Simulation summary

CdInAlO4 [Cmcm, No. 63]
functional: r2SCAN
volume: 12 Å³ per atom

Zr12Ta8C20N [R3m, No. 160], spin polarization neglected
functional: r2SCAN
volume: 12 Å³ per atom

Hf6C2N3 [P-31m]
functional: PBEsol
volume: 13 Å³ per atom

HfMoN2 [Pmmn, No. 59]
functional: r2SCAN
volume: 11 Å³ per atom

Sr15ZnCo8Nb8O48 [P1, No. 1]
functional: r²SCAN+U
volume: 12 Å³ per atom

PdHfF6 [R-3, No. 148]
functional: r²SCAN+rVV10
volume: 14 Å³ per atom

cubic BaTiO3 [Pm-3m, No. 221], spin polarization neglected
functional: r²SCAN+rVV10
volume: 13 Å³ per atom
experiment: BaTiO3 (Pm-3m): volume 12.86 Å³/atom (diffraction)

Eu2H3I [P-3m1]
functional: r²SCAN+rVV10
volume: 18 Å³ per atom

ScZr3N [Pmn21]
functional: r2SCAN
volume: 19 Å³ per atom

MgV2Ru3 [P-3m1]
functional: r2SCAN
volume: 14 Å³ per atom

Li6Mn15O32 [C2/m, No. 12]
functional: r²SCAN+U
volume: 10 Å³ per atom

La4TaN5 [I4]
functional: r2SCAN
volume: 17 Å³ per atom